Simulation summary

GaAl5P5As (Cm) by OFR2 -> volume 21 Å³/atom
germania (Ima2, #46) by CAM-B3LYP -> volume 20 Å³/atom [lab value: GeO2 (P42/mnm): volume 9.20 Å³/atom (diffraction)]
TaTiMo2Si4 (Pm) by TM -> density of states within about 0.2 eV of the Fermi level 0.483 states/eV per atom
Bi3 Br4 Sb1 Te4 (Cm, #8) by MACE-MPA-0+D3(BJ) (machine-learned potential) -> shear modulus (Hill average) 9.24 GPa, Young's modulus (Hill average) 24.01 GPa, highest zone-centre vibration of the computed cell 167.0 cm⁻¹, energy of mixing from SbTeBr and BiTeBr in the P21/m structure 0.369 meV/atom, Poisson's ratio (Hill average) 0.299